When hexagonal titanium diboride is calculated with AM05, the volume per atom is 8 Å3/atom. As measured, TiB2 (P6/mmm) has a volume of 8.55 Å³/atom (diffraction).
We ran WC on L21 MnCo<sub>2</sub>Al and found that its volume per atom is 11 Å3/atom.
We ran SevenNet-l3i5 (machine-learned potential) on orthorhombic CaYPd<sub>4</sub>Si<sub>2</sub>P<sub>2</sub> (Pmn2<sub>1</sub>, orthorhombic) (SL with (m, n) = (2, 2)) and found that its volume per atom is 17 Å3/atom.
When orthorhombic TlRbLi<sub>2</sub>TeSe (Pmm2, orthorhombic) (SL with (m, n) = (3, 3)) is calculated with MACE-MPA-0 (machine-learned potential), the volume per atom is 29 Å3/atom.
We ran TM on cubic V<sub>6</sub>RhGa (Pm-3, cubic) and found that its volume per atom is 13 Å3/atom.
We ran r2SCAN on LuTaN2 (P63/mmc) and found that its volume per atom is 12 Å3/atom.
When MgCdScN (P2/c) (2 + 2 superlattice) is calculated with PET-MAD-S 1.6 (machine-learned potential), the volume per atom is 18 Å3/atom.
When tetragonal Hf<sub>3</sub>Ru<sub>2</sub>Ir (P4/mmm, tetragonal) is calculated with HSE06, the volume per atom is 17 Å3/atom.